| compound | symmetry | experimental value | method | result |
|---|---|---|---|---|
| rhombohedral CsSbTe$_{2}$ | No. 166 | - | r²SCAN+rVV10 | incompressibility 29 GPa |
| tetragonal V$_{2}$AsF$_{3}$ | No. 139 | - | r²SCAN+U | formation energy from the elements -1.79 eV per atom |
| rhombohedral Cs$_{3}$Mo$_{2}$Cl$_{9}$ | No. 160 | - | r²SCAN+U | calculated density 3.48 g/cc |
| hexagonal TaNbO$_{5}$ | No. 187 | - | DFT-PBE | formation energy from the elements -2.68 eV per atom |
| orthorhombic Cs$_{2}$CuF$_{4}$ | No. 64 | - | DFT-HSE06 | computed band gap E$_{g}$ 5.05 eV |
| hexagonal Ba$_{3}$CoN$_{3}$ | No. 176 | - | DFT-PBEsol | magnetic moment per atom 0.00 Bohr magnetons per atom |
| PbCu2O2 | C2/c | - | DFT-r2SCAN | calculated density 8.09 g/cc; energy above the convex hull of competing phases 9 meV atom⁻¹; cohesive energy 4.05 eV per atom |
| Li3SbS4 | P-42m | - | DFT-r2SCAN | computed band gap E$_{g}$ 1.22 eV |
| cubic Cs$_{2}$PoBr$_{6}$ | No. 225 | density = 4.75 g/cm³ (face-centered cubic) | r²SCAN+rVV10 | calculated density 4.83 g/cc; energy above the convex hull of competing phases -129 meV atom⁻¹; cohesive energy 2.76 eV per atom |
| α-manganese arsenide | No. 194 | MnAs (Pnma): volume = 16.73 Å³/atom (diffraction) | DFT-r2SCAN | atomic volume 17.4 Å3/atom |
| MgIr2Se4 | Fd-3m | - | DFT-HSE06 | computed smallest valence-to-conduction band separation at the same k-point 1.91 eV |
| Ba2CrRuO6 | P63mc | - | DFT-r2SCAN | formation energy from the elements -2.42 eV per atom |
| hexagonal TbNiGa | No. 189 | - | DFT-PBE | formation energy from the elements -0.62 eV per atom |
| CsPbBi | C2221 | - | r²SCAN with spin-orbit coupling | spin splitting at the top of the valence band with the r2SCAN meta-GGA 17 meV; r2SCAN Rashba coefficient α$_{R}$ at the valence band maximum 0.45 eV Å; single-axis spin fraction at the valence band edge in r²SCAN 100 %; overall proportion of VBM spin polarization along one axis from r2SCAN 100 %; r2SCAN spin splitting at the conduction band minimum 290 meV |
| cubic silver phosphate | - | volume = 13.68 Å³/atom (diffraction) | DFT-r2SCAN | atomic volume 13.6 Å3/atom |
| cubic ordered KCd$_{0.5}$Zn$_{0.5}$F$_{3}$ | No. 225 | - | DFT-r2SCAN | computed band gap E$_{g}$ 4.06 eV |
| CsPbLuF6 | C2/m | - | DFT-PBE | formation energy from the elements -3.16 eV per atom |
| rhombohedral RbEuAs$_{2}$O$_{7}$ | No. 146 | - | DFT-r2SCAN | computed band gap E$_{g}$ 0.71 eV |
| orthorhombic UZr$_{2}$O$_{6}$ | No. 59 | - | r²SCAN+rVV10 | formation energy from the elements -3.69 eV per atom |
| rhombohedral SrEu(CO$_{3}$)$_{2}$ | No. 148 | - | DFT-r2SCAN | calculated density 4.16 g/cc; energy above the convex hull of competing phases 55 meV atom⁻¹; cohesive energy 6.00 eV per atom |
| cubic Li$_{2}$PtSb | No. 216 | - | DFT-r2SCAN | calculated density 8.75 g/cc; cohesive energy 3.58 eV per atom; Fermi-level density of states 0.30 per eV per atom |
| tetragonal SrMn$_{2}$Sb$_{2}$ | No. 109 | - | DFT-HSE06 | atomic volume 29.1 Å3/atom |
| mixed-valence perovskite CsAuBr₃ | - | - | an optimally tuned hybrid (PBE-based) | tuned short-range exact-exchange mixing parameter 44.3 %; position variance ⟨r²⟩ − ⟨r⟩² of the tuning Wannier function 2.29 Å² |
| orthorhombic YAlGe | No. 63 | - | DFT-r2SCAN | calculated density 5.15 g/cc; energy above the convex hull of competing phases -33 meV atom⁻¹; cohesive energy 4.59 eV per atom; Fermi-level density of states 0.26 per eV per atom |